We ran rev-vdW-DF2 on wurtzite-derived beryllium silicon nitride and found that its elastic stiffness coefficient c33 is 516 GPa, its elastic stiffness coefficient c44 is 156 GPa and its elastic stiffness coefficient c66 is 183 GPa.

We ran LAK on rock-salt calcium selenide and found that its incompressibility is 53 GPa. Experimentally, CaSe (Fm-3m) has a bulk modulus of 51 GPa.

When AlTa2C MAX phase is calculated with revPBE, the elastic stiffness coefficient c33 is 319 GPa, the elastic stiffness coefficient c44 is 148 GPa and the elastic stiffness coefficient c66 is 110 GPa.

We ran BLYP on C15 ScIr2 (space group Fd-3m) and found that its volume per atom is 17.6 A^3/atom. In the lab, ScIr2 (Fd-3m) shows a volume of 16.53 Å³/atom (diffraction).

When HgF (mercurous fluoride) (space group I4/mmm) is calculated with r²SCAN+D3, the formation energy from the elements is -1.36 eV/atom. When it is measured, the formation enthalpy is -485 kJ/mol for Hg2F2, or -1.26 eV/atom (298 K).

We ran PBE0 on orthorhombic europium(III) fluoride and found that its calculated E_gap is 5.79 eV.

When fangite (Tl3AsS4) is calculated with DFT (PBEsol), the lattice parameter along the a axis is 8.833 Å and the b-axis length is 10.671 Å. Experimentally, it has a = 8.894, b = 10.855, c = 9.079 Å (diffraction, on the paper's own axes).

We ran PBE+D3 on SrGa2S4 (strontium thiogallate) (space group Fddd) and found that its lattice parameter along the a axis is 12.199 Å, its b-axis length is 20.454 Å and its lattice parameter c is 20.723 Å. Measurements on it find a = 12.222, b = 20.501, c = 20.843 Å (orthorhombic layered, single crystal, 293 K, Fddd setting, single-crystal XRD, on the paper's own axes).

We ran revTPSS on V5Ge3 (space group I4/mcm) and found that its V spin moment is 0.00 μB.

When BaZnOS (barium zinc oxysulfide) (space group Cmcm) is calculated with LAK, the lattice parameter along the a axis is 3.993 Å, the b-axis length is 13.105 Å and the lattice parameter c is 6.213 Å. When it is measured, a = 3.962, b = 12.854, c = 6.117 Å (240 K, diffraction, on the paper's own axes).

We ran r²SCAN0 on braunite (Mn7SiO12) and found that its Mn spin moment is 4.31 μB.

We ran rev-vdW-DF2 on AgBiP2S6 (space group P-1) and found that its lattice parameter along the a axis is 6.417 Å, its b-axis length is 7.181 Å, its lattice parameter c is 9.600 Å, its α is 92.23 degrees, its unit-cell angle β is 91.43 degrees and its unit cell angle ∠(a, b) is 95.41 degrees. As measured, AgBiP2S6 (P-1) has a = 6.383, b = 7.144, c = 9.537 Å (single crystal, 298 K, single-crystal X-ray diffraction, on the paper's own axes).